CeLi$_2$K$_2$Se$_4$ in C2/m, #12 was studied in r2SCAN+rVV10 shifted to the HSE06 gap, where its refractive index at 589 nm (nearly perpendicular to the ab plane) equals 2.48, its refractive index at 589 nm (at 5° from a) equals 2.73 and its refractive index at 589 nm (along b) equals 2.84.
ordered CdTe$_{0.5}$Se$_{0.5}$ in R3m, #160 was studied in r2SCAN+rVV10 shifted to the HSE06 gap, where its refractive index at 589 nm (across c) equals 2.76 and its refractive index at 589 nm (along c) equals 2.81.
Within r2SCAN shifted to the HSE06 gap, CsSbO2 in C2/c is found to have a refractive index at 589 nm (along b) of 1.85, a refractive index at 589 nm (nearly perpendicular to the bc plane) of 1.91 and a refractive index at 589 nm (at 6° from c) of 2.01.
Mg2Cd3Se5 in I-4m2 was studied in r2SCAN+rVV10 shifted to the HSE06 gap, where its refractive index at 589 nm (across c) equals 2.51 and its refractive index at 589 nm (along c) equals 2.49.
ScY$_2$Na$_3$S$_6$ in C2/m, #12 was studied in r2SCAN shifted to the HSE06 gap, where its refractive index at 589 nm (perpendicular to the ab plane) equals 2.25, its refractive index at 589 nm (along b) equals 2.40 and its refractive index at 589 nm (along a) equals 2.40.
PtC$_6$N$_4$H$_{12}$Cl$_2$ in P$\bar{1}$, #2 was studied in r2SCAN+rVV10 shifted to the HSE06 gap, where its refractive index at 589 nm (at 43° from a) equals 1.61, its refractive index at 589 nm (at 30° from b) equals 1.76 and its refractive index at 589 nm (at 37° from c) equals 1.98.
Within r2SCAN+rVV10 shifted to the HSE06 gap, C$_{13}$H$_{11}$ClCuN$_3$ in Cmc2$_1$, #36 is found to have a refractive index at 589 nm (along a) of 2.81, a refractive index at 589 nm (along b) of 2.03 and a refractive index at 589 nm (along c) of 1.70.
Within r2SCAN shifted to the HSE06 gap, SnYF$_7$ in P2$_1$, #4 is found to have a refractive index at 589 nm (at 17° from a) of 1.45, a refractive index at 589 nm (along b) of 1.45 and a refractive index at 589 nm (at 29° from c) of 1.46.
Within r2SCAN shifted to the HSE06 gap, ErNaO$_2$ in C2/c, #15 is found to have a refractive index at 589 nm (nearly perpendicular to the bc plane) of 1.81, a refractive index at 589 nm (along b) of 1.84 and a refractive index at 589 nm (at 8° from c) of 1.86.
As measured, CaNb2O6 (fersmite, Pbcn) has a refractive index of 2.1 (single crystal, middle principal value). As measured, CaNb2O6 (Pbcn) has a refractive index of 2.19 (along c, immersion in S-Se melts). calcium metaniobate in Pbam, #55 was studied in r2SCAN shifted to the HSE06 gap, where its refractive index at 589 nm (along a) equals 2.11, its refractive index at 589 nm (along b) equals 2.20 and its refractive index at 589 nm (along c) equals 2.25.
CsLiSO$_3$·2H$_2$O in Cm, #8 was studied in r2SCAN shifted to the HSE06 gap, where its refractive index at 589 nm (at 37° from c) equals 1.56, its refractive index at 589 nm (at 18° from a) equals 1.59 and its refractive index at 589 nm (along b) equals 1.60.
ReTlKF$_6$ in P$\bar{3}$1c, #163 was studied in r2SCAN shifted to the HSE06 gap, where its refractive index at 589 nm (across c) equals 1.60 and its refractive index at 589 nm (along c) equals 1.58.
ScY$_2$Cs$_3$S$_6$ in C2/m, #12 was studied in r2SCAN+rVV10 shifted to the HSE06 gap, where its refractive index at 589 nm (perpendicular to the ab plane) equals 2.27, its refractive index at 589 nm (along a) equals 2.34 and its refractive index at 589 nm (along b) equals 2.34.
Within r2SCAN shifted to the HSE06 gap, K$_2$PdN$_4$O$_{12}$ in P2$_1$/c, #14 is found to have a refractive index at 589 nm (along b) of 1.55, a refractive index at 589 nm (at 29° from c) of 1.72 and a refractive index at 589 nm (at 39° from a) of 1.74.
Within r2SCAN shifted to the HSE06 gap, α-Li2MnSnS4 is found to have a refractive index at 589 nm (along a) of 2.26, a refractive index at 589 nm (along b) of 2.22 and a refractive index at 589 nm (along c) of 2.25.
Within r2SCAN+rVV10 shifted to the HSE06 gap, AgSrTeBr in R$\bar{3}$m, #166 is found to have a refractive index at 589 nm (across c) of 2.55 and a refractive index at 589 nm (along c) of 2.47.
Within r2SCAN shifted to the HSE06 gap with spin–orbit coupling, CuCa$_2$O$_2$I in R$\bar{3}$m, #166 is found to have a refractive index at 589 nm (across c) of 2.11 and a refractive index at 589 nm (along c) of 2.04.
Cu$_2$BiYSr$_2$O$_7$ in Ima2, #46 was studied in r2SCAN shifted to the HSE06 gap, where its refractive index at 589 nm (along a) equals 2.52, its refractive index at 589 nm (along b) equals 2.89 and its refractive index at 589 nm (along c) equals 2.87.
Within r2SCAN+rVV10 shifted to the HSE06 gap, TlScGeBr6 in P312 is found to have a refractive index at 589 nm (across c) of 2.25 and a refractive index at 589 nm (along c) of 2.16.
Ag$_2$SrGeSe$_2$S$_2$ in C2, #5 was studied in r2SCAN shifted to the HSE06 gap, where its refractive index at 589 nm (nearly perpendicular to the bc plane) equals 2.57, its refractive index at 589 nm (at 9° from c) equals 2.82 and its refractive index at 589 nm (along b) equals 2.86.
Within r2SCAN shifted to the HSE06 gap, Sn$_2$SrF$_6$ in C2/c, #15 is found to have a refractive index at 589 nm (along b) of 1.74, a refractive index at 589 nm (at 4° from c) of 1.79 and a refractive index at 589 nm (nearly perpendicular to the bc plane) of 1.85.
C$_{18}$H$_{10}$Cl$_2$N$_2$O$_2$ in P$\bar{1}$, #2 was studied in r2SCAN+rVV10 shifted to the HSE06 gap, where its refractive index at 589 nm (at 24° from a) equals 1.65, its refractive index at 589 nm (at 44° from b) equals 2.24 and its refractive index at 589 nm (at 30° from c) equals 3.90.
Within r2SCAN+U+rVV10 shifted to the HSE06 gap, TiZnRbCl$_6$ in C2, #5 is found to have a refractive index at 589 nm (at 20° from c) of 1.75, a refractive index at 589 nm (at 24° from a) of 1.78 and a refractive index at 589 nm (at 14° from b) of 1.78.
Nb$_3$K$_2$Cl$_9$ in C2/m, #12 was studied in r2SCAN+rVV10 shifted to the HSE06 gap, where its refractive index at 589 nm (nearly perpendicular to the ab plane) equals 1.90, its refractive index at 589 nm (along b) equals 1.97 and its refractive index at 589 nm (at 4° from a) equals 2.05.
Within r2SCAN+rVV10 shifted to the HSE06 gap, Pu$_3$ScK$_4$S$_8$ in R$\bar{3}$m, #166 is found to have a refractive index at 589 nm (across c) of 2.83 and a refractive index at 589 nm (along c) of 2.21.
C$_{12}$H$_{14}$N$_2$ in P2$_1$, #4 was studied in r2SCAN+rVV10 shifted to the HSE06 gap, where its refractive index at 589 nm (along b) equals 1.73, its refractive index at 589 nm (nearly perpendicular to the ab plane) equals 1.75 and its refractive index at 589 nm (at 4° from a) equals 1.81.
Within r2SCAN shifted to the HSE06 gap, La$_2$SeF$_4$ in R$\bar{3}$m, #166 is found to have a refractive index at 589 nm (across c) of 2.05 and a refractive index at 589 nm (along c) of 2.06.
silver indium diphosphate in P2$_1$/c, #14 was studied in r2SCAN shifted to the HSE06 gap, where its refractive index at 589 nm (nearly perpendicular to the bc plane) equals 1.69, its refractive index at 589 nm (along b) equals 1.70 and its refractive index at 589 nm (at 3° from c) equals 1.70.
Within r2SCAN shifted to the HSE06 gap, BiScB$_2$O$_6$ in R$\bar{3}$, #148 is found to have a refractive index at 589 nm (across c) of 2.05 and a refractive index at 589 nm (along c) of 1.98.
HgCsSbTe$_3$ in Cmc2$_1$, #36 was studied in r2SCAN+rVV10 shifted to the HSE06 gap, where its refractive index at 589 nm (along a) equals 4.93, its refractive index at 589 nm (along b) equals 3.97 and its refractive index at 589 nm (along c) equals 3.85.
Bi$_2$O$_9$S$_2$ in P$\bar{1}$, #2 was studied in r2SCAN shifted to the HSE06 gap with spin–orbit coupling, where its refractive index at 589 nm (at 38° from c) equals 1.90, its refractive index at 589 nm (at 26° from a) equals 1.91 and its refractive index at 589 nm (at 48° from b) equals 1.93.
Within r2SCAN+U+rVV10 shifted to the HSE06 gap, molybdenum pentafluoride in C2/c, #15 is found to have a refractive index at 589 nm (at 43° from c) of 1.75, a refractive index at 589 nm (along b) of 1.80 and a refractive index at 589 nm (at 26° from a) of 1.84.